Simulation summary

crystal; space group; measured; theory; remark; formation energy [eV atom⁻¹]
orthorhombic AuPSr; Immm, #71; -; SOGGA; doubtful: it includes the strain energy of another functional's geometry; -0.82
monoclinic C4Hf3W; C2/m, #12; -; DFT-HSE06; doubtful: it includes the strain energy of another functional's geometry; -0.78
rhombohedral Cu4P2Sc; R-3m, #166; -; DFT-HSE06; doubtful: it includes the strain energy of another functional's geometry; -0.53
tetragonal Hf8OsRu3Ti4; I4/mmm, #139; -; DFT-PBEsol; -; -0.30
rhombohedral O3TiV; R3c, #161; -; AM05; "not the ground state; doubtful: it includes the strain energy of another functional's geometry"; -2.65
hexagonal AlMg3Pt2Y3; P-62m, #189; -; DFT-PBEsol; -; -0.67
trigonal ordered Si0.5Sn0.5; P-3m1, #164; -; DFT-r2SCAN; -; 0.14
orthorhombic Li2O3Si; Cmc21, #36; formation enthalpy -1649 kJ/mol (298 K, Kubaschewski's thermochemical tables); DFT-PBEsol; -; -2.62
cubic AlIrRhZn; P-43m, #215; -; DFT (LDA); doubtful: it includes the strain energy of another functional's geometry; -0.70
monoclinic Hf2Te8TiW; C2/m, #12; -; DFT (LDA); doubtful: it includes the strain energy of another functional's geometry; -0.52
triclinic Cu2Ni4Pt; P-1, #2; -; DFT-HSE06; doubtful: it includes the strain energy of another functional's geometry; -0.12
Ge2SbS3; P21/m; -; r²SCAN+rVV10; -; -0.24